Crystal & Case & Theory & ab-plane electron-phonon resistivity at 300 K [μΩ-cm] & Phonon contribution to the c-axis resistivity at 300 K [μΩ-cm] & Dimensionless electron–phonon coupling λ$_{el}$-ph & Mean free path l$_{e}$ of conduction electrons at 300 K [nm] & observed \\
\hline
rutile RuO$_{2}$ & uniaxial strain ∥ [001]: +1% & GGA-PBEsol & 35.70 & 38.18 & 0.755 & 4.551 & unstrained RuO2 (P42/mnm): resistivity 36 μΩ cm (along c, 295 K, AC four-probe); unstrained RuO2 (rutile, P42/mnm): resistivity 35 μΩ cm (single crystal, 295 K) \\
hexagonal close-packed Li & - & GGA-PBEsol & 10.25 & 9.661 & 0.374 & 10.42 & Li (Im-3m): resistivity 9.32 μΩ cm (298 K), resistivity 9.32 μΩ cm (295 K, ideal, residual resistivity subtracted); Li (phase not stated): electron–phonon coupling constant 0.4 (recommended thermodynamic lambda) \\